DFT results

compound  space group  system  functional  remark  result  measured
Cu4Mn3FeIn8O20  Pm, #6  -  r2SCAN+U  -  largest atomic moment 4.03 μB; magnetisation 0.00 T; lead of parallel spins over the best other order -56 meV per magnetic atom  -
Co2FeGa  Cmcm, #63  -  revTPSS  -  volume 11 Å³ per atom  Co2FeGa (Fm-3m): volume 11.80 Å³/atom (diffraction)
PrZrCl7  C2/m  -  r2SCAN+rVV10  4f levels left out  calculated least direct gap 3.06 eV  -
sulvanite-type Cu3TaSe4  P-43m  (311) surface  r2SCAN+rVV10  may be polar  surface energy 0.8 J/m²  -
A-site-ordered perovskite SmCu3Fe4O12  -  -  HSE06 fit to orders, Monte Carlo  classical, and 651 K with the quantum factor  Néel temperature by the fit to orders in HSE06 465 K  -
Ba2AuAs(1 1 1) surface  Fm-3m, #225  -  r²SCAN  -  surface energy 0.5 J/m²  -
LiSrCuO2  Cm, #8  spin polarisation off  r²SCAN  -  calculated least direct gap 2.06 eV  -
Sr2Mo2O5  I4/mmm, #139  -  r²SCAN  -  largest atomic moment 1.00 μB  -
Ti5B6  Cmmm, #65  -  r²SCAN  -  density 4.59 g/cm³; energy above competing phases 3 meV/atom; cohesive energy 6.46 eV/atom; states at Fermi level 0.36 per eV per atom  -
Y2BiNiO6  P1  -  r2SCAN+U+rVV10  -  energy above competing phases 56 meV/atom  -
BiScO2  Pmmn  -  r2SCAN+rVV10  -  energy of formation -2.5 eV per atom  -
Co3Cu5  P4/mmm, #123  -  r²SCAN  -  volume 11 Å³ per atom  -
ZnGa2SnO6  R3, #146  spin polarisation off  r²SCAN  -  density 6.67 g/cm³; cohesive energy 4.63 eV/atom  -
Na3Cu4O8  C2/m, #12  double counting: following, bands: r2scan, kelvin: 600  r2SCAN+DMFT at 600 K, paramagnetic  -  electronic heat capacity coefficient γ by DMFT, per formula unit 36.4 mJ/(mol K²); largest instantaneous local moment along one axis by DMFT 0.83 μB  -
HfO2  P-31m  -  r²SCAN  -  density 9.44 g/cm³; cohesive energy 7.67 eV/atom  HfO2 (monoclinic, P21/c): cohesive energy 7.81 eV per atom (atomization enthalpy at 298 K, thermochemical cycle); HfO2 (phase not stated): density 10.2 g/cm³
Bi2SnS5  P21/m, #11  -  r2SCAN+rVV10  -  net moment 0.0 μB per atom  -
Nb4Fe5Ge3  C2/m, #12  j: 0.7, double counting: fixed, bands: pbesol, kelvin: 600  PBEsol+DMFT at 600 K with J = 0.7 eV and a fixed double counting  -  magnetic ions' share of the states at the poorer edge of the gap by DMFT, taken as 0 if there is no gap or a wide band sets it 0.00 %  -
CaZnHf2N4  R3m, #160  -  r²SCAN  -  calculated least direct gap 1.05 eV  -
Ti3MoFe8(11-23) surface  R3m, #160  -  r²SCAN  -  surface energy 2.7 J/m²  -
AuAlTeO6  P2/m, #10  spin polarisation off  r²SCAN  -  volume 13 Å³ per atom  -
Pd8AuAl2  C2/m, #12  -  r²SCAN  -  shear modulus 50 GPa; Young's modulus 136 GPa  -
Cr2Bi3  Pm, #6  -  r2SCAN+rVV10  -  volume 26 Å³ per atom  -
α-Cu3V2O8  P-1, #2  -  PBEsol+DMFT at 600 K, paramagnetic  -  largest instantaneous local moment along one axis by DMFT 0.96 μB; paramagnet's largest lasting local moment along one axis by DMFT 0.88 μB  -
PbFCl-type PrOCl  P4/nmm, #129  -  r2SCAN+rVV10  -  volume 19 Å³ per atom  volume 18.63 Å³/atom (diffraction)
Mo5P3  Amm2, #38  -  r2SCAN+rVV10  -  density 8.08 g/cm³; energy above competing phases 97 meV/atom; cohesive energy 5.53 eV/atom; states at Fermi level 0.52 per eV per atom  -
PbCrO4  P21/c, #14  -  DD-RSH-CAM  -  calculated band gap by DD-RSH-CAM 3.59 eV  band gap 2.3 eV
Hf3Tc4Zn  P4/mmm, #123  -  r²SCAN  -  net moment 0.0 μB per atom  -
Ag3PtSbTe4  P21, #4  -  r2SCAN+rVV10  -  energy of formation -0.2 eV per atom  -
Fr6Te2S  P-62m, #189  -  HSE  -  calculated band gap 1.9 eV  -
Sr2CaSi2O7(1 1 0) surface  P-421m, #113  -  r²SCAN  -  surface energy 1.0 J/m²  -
Mg2In5Sb7  Imm2, #44  -  r2SCAN+rVV10  -  calculated band gap 0.0 eV  -
CrSeI  Pmmn  start: HSE06  spin-polarised G₀W₀@HSE06  -  margin from the conduction edge up to the lowest empty d level by G0W0 from HSE06 0.00 eV  -